DFT results

CaLa<sub>2</sub>Se<sub>4</sub> (No. 122) by evGW0 => calculated band gap 3.48 eV
Zn<sub>2</sub>SnS<sub>4</sub> (No. 121) by DD-r²SCANH with spin-orbit coupling => calculated band gap 3.28 eV
ScWO<sub>4</sub> (No. 2) by HSE06+D3 => calculated band gap 2.06 eV
CaNi<sub>4</sub>C (No. 191) by r2SCAN => calculated band gap 0.00 eV
HfTi<sub>2</sub>Ge (No. 63) by r2SCAN => calculated band gap 0.00 eV
AsTeS<sub>2</sub> (No. 1) by HSE06 => calculated band gap 2.36 eV
Y<sub>2</sub>HfO<sub>5</sub> (No. 63) by DD-r²SCANH with spin-orbit coupling => calculated band gap 7.01 eV
RbBrF4 (I4/mcm) by r²SCAN+U => calculated band gap 3.85 eV
Rb<sub>2</sub>Nb<sub>3</sub>Cl<sub>9</sub> (No. 12) by HSE06 => calculated band gap 1.58 eV
Na<sub>3</sub>BiZn<sub>2</sub>O<sub>6</sub> (No. 12) by HSE06 => calculated band gap 2.84 eV
lithium calcium aluminum fluoride (LiCAF) by HSE06 => calculated band gap 10.22 eV [measured: band gap = 12.65 eV (Li2ZrF6 type)]
Sc<sub>2</sub>Se<sub>5</sub>O<sub>13</sub> (No. 2) by HSE06 => calculated band gap 4.50 eV
Cu<sub>2</sub>GeTeS<sub>2</sub> (No. 9) by HSE06 => calculated band gap 1.38 eV
AuIn<sub>17</sub>Se<sub>27</sub> (No. 1) by HSE06 => calculated band gap 1.20 eV
BeGa2Te4 (I-4) by G0W0 with spin-orbit coupling => calculated band gap 1.62 eV
ZnNiF<sub>6</sub> (No. 148) by HSE06 => calculated band gap 3.68 eV
In2S5 (C2/m) by HSE06 => calculated band gap 1.79 eV
Mg<sub>3</sub>Al<sub>4</sub>Ir(HPO<sub>4</sub>)<sub>4</sub>(PO<sub>4</sub>)<sub>4</sub>·8H<sub>2</sub>O (No. 1) by HSE06 => calculated band gap 3.52 eV
MoSi (No. 198) by HSE06 => calculated band gap 0.00 eV
rhombohedral Al4C3 (R-3m) by HSE06 => calculated band gap 2.13 eV [measured: band gap = 2.3 eV (single crystal, optical absorption)]
YZn<sub>15</sub>V<sub>16</sub>O<sub>48</sub> (No. 1) by r²SCAN+U => calculated band gap 0.57 eV
Zr<sub>15</sub>TiO<sub>32</sub> (No. 1) by DD-r²SCANH with spin-orbit coupling => calculated band gap 5.24 eV
antifluorite K2O (Fm-3m) by HSE06 => calculated band gap 3.10 eV
SrYCuS<sub>3</sub> (No. 63) by HSE06 => calculated band gap 2.30 eV